Calculated properties

With PET-OMat-S (machine-learned potential), we obtain for Ag₂Pd₆B (space group No. 225) an average volume per atom of 15.1 Å³ per atom. With HSE06 hybrid DFT, we obtain for a neutral copper vacancy in CuNi₂Sb (space group No. 225) (32-atom host supercell, chemical potentials taken from the elemental phases) (remark: doubtful: it includes the strain energy of another functional's geometry) a formation enthalpy of 0.55 eV. Calculations on a neutral vanadium vacancy in VCa₂O₃ (space group No. 71) (periodic cell with 36 atoms) with DD-RSH-CAM yield a calculated energy separation between the highest filled and lowest empty states of 0.181 eV, a total magnetization of the cell of 1 μ_B and a largest local spin magnetic moment μ_spin of 2.466 μ_B. Calculations on a substitutional vanadium impurity at the niobium site (7-fold site) in Nb₃B₄ (space group No. 12) (1 in every 15 substituted) with r2SCAN meta-GGA yield a density of states within about 0.4 eV of the Fermi energy of 0.298 states/eV per atom. Calculations on a film, in (110) orientation, of TaZrC (around 9 Å in thickness, indices relative to the ordered structure's axes) with r2SCAN meta-GGA yield a work function φ of 2.92 eV. Calculations on Sb₆Se₆TeS₂ (space group No. 8) with rev-vdW-DF2 yield an average volume per atom of 27.3 Å³ per atom. With r2SCAN meta-GGA, we obtain for the (100) surface of Pb2Sn2S3Te (space group P-1) (13.8 Å film) (remark: doubtful: the cells may differ in a second way, such as a distortion that only some of them made, so their differences needn't come from the stated change) a CBM depth below vacuum of 4.07 eV. With DFT (PBEsol), we obtain for the (110) surface of BaZrWN4 (space group P21/m) (8.0 Å film) (remark: doubtful: the cells may differ in a second way, such as a distortion that only some of them made, so their differences needn't come from the stated change) a surface energy of 0.85 J/m2. With OFR2, we obtain for neutral lithium on the titanium site (6-fold site) in Ti₂FeLiO₆ (space group No. 146) (40-atom host supercell, chemical potentials taken from the elemental phases) (remark: not the ground state; doubtful: it includes the strain energy of another functional's geometry) a formation enthalpy of 6.74 eV. Calculations on Al₂GaInN₄ (space group No. 121) with SOGGA yield a calculated maximum gap around the Fermi energy of 1.835 eV and a calculated energy separation between the highest filled and lowest empty states of 1.835 eV. Calculations on mercury sulfide (space group No. 36) with r2SCAN meta-GGA yield an average volume per atom of 26.1 Å³ per atom. Measurements on HgS (F-43m) find a volume of 25.05 Å³/atom (diffraction). Calculations on the (1 1 0) surface plane of Ga₆CrLa₂ (space group No. 225) (12.6 Å thick film) with r2SCAN meta-GGA (remark: not the ground state) yield a surface energy of 1.12 J/m2. Calculations on neutral hafnium on the zirconium site in AlZrHf₂ (space group No. 123) (32-atom host supercell, chemical potentials taken from the elemental phases) with DFT-LDA (remark: doubtful: it includes the strain energy of another functional's geometry) yield a formation enthalpy of 0.10 eV. Calculations on the (1 1 0) surface plane of Al₂CS (space group No. 122) (8.9 Å thick film) with HSE06 hybrid DFT yield a calculated electronic band gap of 1.80 eV. Calculations on a substitutional bromine impurity at the oxygen site in ferric oxide (space group No. 167) (1 in every 24 substituted) with SOGGA (remark: doubtful: the cells may be in different spin or electronic states, so their differences needn't come from the stated change) yield a total magnetization of the cell of 47.87 μ_B. With HSE06 hybrid DFT, we obtain for the (101̄0) surface plane of SnCdEu (space group No. 186) (12.7 Å thick film) a net magnetic moment μ of 2.45 μB per atom. Calculations on a neutral tantalum vacancy (15-fold site) in Ga₂Ta₄N (space group No. 55) (periodic cell with 28 atoms) with vdW-DF-C09 yield a density of states within about 0.4 eV of the Fermi energy of 0.453 states/eV per atom. With AM05, we obtain for the (1 0 0) surface plane of ordered In₀.₄Al₀.₆Sb (space group No. 119) (4.5 Å thick film) (remark: doubtful: it includes the strain energy of another functional's geometry) a surface energy of 0.44 J/m2. With HSE06+D3(BJ), we obtain for WSeTe (space group C2/m) (remark: doubtful: it includes the strain energy of another functional's geometry) an enthalpy of formation of -0.33 eV/atom. With HISS, we obtain for the (0 1 0) surface plane of ZnBa₂NAs (space group No. 11) (6.2 Å thick film) a CBM depth below vacuum of 2.48 eV. Calculations on ScNa₂SbSeS₃ (space group No. 6) with PET-OMat-S+D3(BJ) (machine-learned potential) yield a transverse sound velocity v_t of the polycrystalline aggregate of 2.926 km/s and an elastic Debye temperature θ_D of 347.3 K. With HSE06 hybrid DFT, we obtain for PbSr₂Ba₂GeS₈ (space group No. 6) a calculated electronic band gap of 2.34 eV. Calculations on the (101̄0) surface plane of ZnCaO₂ (space group No. 152) (11.0 Å thick film) with r2SCAN+D3(BJ) yield a surface energy of 1.28 J/m2. With PBEsol+D3(BJ), we obtain for Cs₂IBr₃F₂ (space group No. 107) (remark: doubtful: it includes the strain energy of another functional's geometry) an enthalpy of formation of -1.63 eV/atom.